First-principles data

[PBE] orthorhombic MnS2 (manganese disulfide) (Pnnm, #58), +4.5% biaxial strain in the (001) plane, other dimensions held: mean nearest-neighbour distance = 2.311 angstrom, distance from sulfur to the closest atom in its first coordination shell = 2.311 angstrom, distance from S to its farthest first-shell neighbor = 2.572 angstrom
[PBE] rhombohedral Ga2S3 (gallium(III) sulfide) (R-3c, #167): lowest ω_opt(Γ) (< 0 if imaginary) = 65.54 cm⁻¹
[SevenNet-l3i5 (machine-learned potential)] wurtzite indium phosphide (P6_3mc, #186): Hill shear modulus = 35.39 GPa, Hill Young's modulus EH = 88.80 GPa, ΔE relative to R-3m = -106.3 meV/atom [observed: InP (F-43m): shear modulus = 34 GPa, Young's modulus = 86 GPa]
[GFN1-xTB (tight binding)] tetragonal Si2CGe (I-42d, #122), +2% biaxial strain in the (001) plane: lowest ω_opt(Γ) (< 0 if imaginary) = 151.6 cm⁻¹
[PBEsol] orthorhombic FeRhPtAl (Pmmm, #47), +1% uniaxial strain along [010]: net magnetic moment μ = 0.95 μ_B/atom
[RPBE] sudburyite (PdSb) (P63/mmc), started as P63/mmc: mean atomic volume = 21.7 Å^3/atom [observed: volume = 20.10 Å³/atom (diffraction)]
[RPBE] Y2ScInN4 (C2/m): electron band mass = 0.38 m₀
[r2SCAN] Zn3InGaO6 (R3m): calculated lowest direct bandgap = 1.396 eV